Computed values

alpha-gallium oxide (R-3c) by r2SCAN+rVV10 => DOS effective mass of electrons mde 0.25 mₑ, electron effective mass in the lightest direction 0.26 mₑ, electron effective mass in the heaviest direction 0.26 mₑ, CB to CB+1 separation ΔE at the CBM k-point 4.00 eV, DOS effective mass md* for holes 6.87 mₑ, hole effective mass in the lightest direction 1.86 mₑ [expt.: Ga2O3 (alpha (corundum, rhombohedral), R-3c): electron mass = 0.297 m_e (film, in the basal plane, infrared ellipsometry)]
HgAl2O(BO3)2 (R32) by r2SCAN+rVV10 => DOS effective mass of electrons mde 0.78 mₑ, electron effective mass in the lightest direction 0.66 mₑ, electron effective mass in the heaviest direction 1.20 mₑ, CB to CB+1 separation ΔE at the CBM k-point 3.66 eV, DOS effective mass md* for holes 9.37 mₑ, hole effective mass in the lightest direction 2.30 mₑ
sodium hexachlorotitanate (P-31m) by r2SCAN+rVV10 => DOS effective mass of electrons mde 12.28 mₑ, electron effective mass in the lightest direction 6.70 mₑ, electron effective mass in the heaviest direction 7.98 mₑ, CB to CB+1 separation ΔE at the CBM k-point 0.11 eV, DOS effective mass md* for holes 6.14 mₑ, hole effective mass in the lightest direction 1.23 mₑ
MgZn2F6 (P-31m) by r2SCAN+rVV10 => DOS effective mass of electrons mde 0.50 mₑ, electron effective mass in the lightest direction 0.49 mₑ, electron effective mass in the heaviest direction 0.54 mₑ, DOS effective mass md* for holes 4.83 mₑ, hole effective mass in the lightest direction 2.57 mₑ, largest principal effective mass of holes 5.66 mₑ
aluminum antimonate (R32) by r2SCAN+rVV10 => DOS effective mass of electrons mde 0.70 mₑ, electron effective mass in the lightest direction 0.67 mₑ, electron effective mass in the heaviest direction 0.85 mₑ, CB to CB+1 separation ΔE at the CBM k-point 1.36 eV, DOS effective mass md* for holes 38.43 mₑ, hole effective mass in the lightest direction 31.51 mₑ
SrPb(BO3)2 (R-3) by r2SCAN+rVV10 => DOS effective mass of electrons mde 1.02 mₑ, electron effective mass in the lightest direction 0.69 mₑ, electron effective mass in the heaviest direction 2.80 mₑ, CB to CB+1 separation ΔE at the CBM k-point 4.32 eV, DOS effective mass md* for holes 7.88 mₑ, hole effective mass in the lightest direction 2.35 mₑ
sodium hexafluoroplumbate (P-31m) by r2SCAN+rVV10 => DOS effective mass of electrons mde 0.95 mₑ, electron effective mass in the lightest direction 0.96 mₑ, electron effective mass in the heaviest direction 1.04 mₑ, CB to CB+1 separation ΔE at the CBM k-point 5.00 eV, DOS effective mass md* for holes 27.76 mₑ, hole effective mass in the lightest direction 5.35 mₑ
InAlF6 (R-3) by r2SCAN+rVV10 => DOS effective mass of electrons mde 0.60 mₑ, electron effective mass in the lightest direction 0.57 mₑ, electron effective mass in the heaviest direction 0.62 mₑ, CB to CB+1 separation ΔE at the CBM k-point 5.00 eV, DOS effective mass md* for holes 13.07 mₑ, hole effective mass in the lightest direction 6.20 mₑ
BiCdO2Cl (P21/m) by r2SCAN+rVV10 => DOS effective mass of electrons mde 0.61 mₑ, electron effective mass in the lightest direction 0.51 mₑ, electron effective mass in the heaviest direction 0.71 mₑ, CB to CB+1 separation ΔE at the CBM k-point 1.09 eV, DOS effective mass md* for holes 2.83 mₑ, hole effective mass in the lightest direction 1.11 mₑ
GaTeCl (Pnnm) by r2SCAN+rVV10 => DOS effective mass of electrons mde 1.43 mₑ, electron effective mass in the lightest direction 0.20 mₑ, electron effective mass in the heaviest direction 3.72 mₑ, CB to CB+1 separation ΔE at the CBM k-point 0.15 eV, DOS effective mass md* for holes 0.72 mₑ, hole effective mass in the lightest direction 0.20 mₑ
SrBiO2Cl (Cmcm) by r2SCAN+rVV10 => DOS effective mass of electrons mde 1.28 mₑ, electron effective mass in the lightest direction 0.45 mₑ, electron effective mass in the heaviest direction 3.48 mₑ, CB to CB+1 separation ΔE at the CBM k-point 0.76 eV, DOS effective mass md* for holes 6.88 mₑ, hole effective mass in the lightest direction 1.01 mₑ
thorutite (thorium titanate) by r2SCAN+rVV10 => DOS effective mass of electrons mde 3.60 mₑ, electron effective mass in the lightest direction 1.33 mₑ, electron effective mass in the heaviest direction 31.58 mₑ, CB to CB+1 separation ΔE at the CBM k-point 0.40 eV, DOS effective mass md* for holes 4.18 mₑ, hole effective mass in the lightest direction 1.02 mₑ
vacancy-ordered double perovskite cesium hexachlorostannate by r2SCAN+rVV10 => DOS effective mass of electrons mde 0.55 mₑ, electron effective mass in the lightest direction 0.57 mₑ, electron effective mass in the heaviest direction 0.57 mₑ, CB to CB+1 separation ΔE at the CBM k-point 3.90 eV, DOS effective mass md* for holes 8.72 mₑ, hole effective mass in the lightest direction 2.47 mₑ
lithium hexafluoroplumbate (P-31m) by r2SCAN+rVV10 => DOS effective mass of electrons mde 0.89 mₑ, electron effective mass in the lightest direction 0.88 mₑ, electron effective mass in the heaviest direction 0.94 mₑ, DOS effective mass md* for holes 14.80 mₑ, hole effective mass in the lightest direction 4.62 mₑ, largest principal effective mass of holes 11.78 mₑ
LiNbO3-type magnesium metastannate by r2SCAN+rVV10 => DOS effective mass of electrons mde 0.32 mₑ, electron effective mass in the lightest direction 0.32 mₑ, electron effective mass in the heaviest direction 0.34 mₑ, CB to CB+1 separation ΔE at the CBM k-point 3.92 eV, DOS effective mass md* for holes 9.28 mₑ, hole effective mass in the lightest direction 2.84 mₑ
sodium zirconium bromide Na2ZrBr6 (R-3) by r2SCAN => DOS effective mass of electrons mde 9.94 mₑ, electron effective mass in the lightest direction 3.70 mₑ, electron effective mass in the heaviest direction 20.16 mₑ, CB to CB+1 separation ΔE at the CBM k-point 0.13 eV, DOS effective mass md* for holes 1.51 mₑ, hole effective mass in the lightest direction 0.60 mₑ